Simulation summary

trigonal lanthanum lutetium oxide [P3m1, #156], pressurized to 16 GPa by PBE+D3(BJ) → theoretical smallest direct gap 4.548 eV; vs experiment: LaLuO3 (Pnma): optical gap 5.6 eV (at an unstated temperature, on a single crystal)